Calculated properties

Formula, Symmetry, measured, Theory, Bulk modulus B_0 [GPa]
lutetium nickel borocarbide, "I4/mmm, no. 139", -, vdW-DF3-opt2, 198
osbornite (titanium mononitride), -, bulk modulus = 318 GPa (rock-salt), optB86b-vdW, 292
gillespite (BaFeSi4O10), -, "bulk modulus = 62 GPa (gillespite I (tetragonal), single crystal, isothermal, static compression)", optB88-vdW, 87
diopside (calcium magnesium metasilicate), -, bulk modulus = 114.6 GPa (Brillouin scattering), vdW-DF-cx, 110
FeGe(OH)6, P1, "FeGe(OH)6 (tetragonal stottite, P42/n): bulk modulus = 78.4 GPa (single crystal, 300 K, high-pressure single-crystal X-ray diffraction)", HSE06, 78
dwornikite (NiSO4·H2O), -, "bulk modulus = 60 GPa (monoclinic kieserite type (alpha), high-pressure crystallography)", rev-vdW-DF2, 70
A15 niobium stannide, "Pm-3n, no. 223", bulk modulus = 160 GPa (300 K), LDA, 187
orthorhombic CuFe2S3, -, "bulk modulus = 55 GPa (orthorhombic cubanite, single crystal, 300 K, single-crystal XRD compression)", HSE06, 64
AlB2-type VB2, P6/mmm, bulk modulus = 286 GPa, revTPSS, 302
perovskite potassium nickel trifluoride, "Pm-3m, no. 221", bulk modulus = 85.1 GPa (adiabatic), rVV10, 84
barium zinc fluoride, "Cmc21, no. 36", -, "PBE+D3, Reuss's bound, as under hydrostatic pressure", 54
wurtzite BeO, P63mc, "bulk modulus = 220.1 GPa (298 K, isothermal)", vdW-DF-cx, 207
211 MAX phase vanadium aluminum carbide, -, "bulk modulus = 201 GPa (powder, synchrotron X-ray diffraction in diamond-anvil cell)", optB86b-vdW, 178
Er, P63/mmc, "bulk modulus = 45.6 GPa (hexagonal, single crystal, 298 K, adiabatic, from single-crystal elastic constants, Voigt average)", PBE+D3, 46
δ-niobium mononitride, -, "bulk modulus = 292 GPa (single crystal, from measured single-crystal elastic constants)", r²SCAN0, 354
Cu6Sn5, "C2/c, no. 15", bulk modulus = 84.4 GPa (ultrasonic pulse-echo), r2SCAN, 93